compound & space group & functional & volume [Å³/atom] & experimental value \\
\hline
Cs3SbO4 & Pmmn & r2SCAN meta-GGA & 25.5 & - \\
ThW2O8 & I4/m & r2SCAN meta-GGA & 19.4 & - \\
lead magnesium tungstate & Fm-3m & r2SCAN meta-GGA & 12.7 & Pb2MgWO6 (Pnma): volume = 12.90 Å³/atom (diffraction) \\
BaThI6 & P-31c & r2SCAN+rVV10 & 50.6 & - \\
BaAgP & P4/nmm & r2SCAN+rVV10 & 25.1 & BaAgP (P63/mmc): volume = 25.76 Å³/atom (diffraction) \\
CaMg2F6 & Pnma & HSE06 hybrid DFT & 12.0 & - \\
TlPbLaF6 & P-6 & r2SCAN meta-GGA & 16.3 & - \\
TlHf2AsTe2 & P-3m1 & BEEF-vdW & 28.2 & - \\
Pr3Lu2Pt3 & P63/mcm & r2SCAN meta-GGA & 25.1 & - \\
YNi2Si3 & I4/mmm & r2SCAN meta-GGA & 15.0 & - \\
NaSiBO4 & P63 & r2SCAN meta-GGA & 10.2 & NaSiBO4 (P21/c): volume = 10.20 Å³/atom (diffraction) \\
Ca26CuS27 & I4/mmm & r2SCAN meta-GGA & 22.9 & - \\
RbAl(SeO3)2 & R-3m & r2SCAN meta-GGA & 15.2 & - \\
K2Li6Pd & P-3m1 & r2SCAN meta-GGA & 29.5 & - \\
CsNaPd4P4 & P4/mmm & r2SCAN meta-GGA & 20.2 & - \\
NdRu2P2 & I4/mmm & r2SCAN meta-GGA & 16.6 & - \\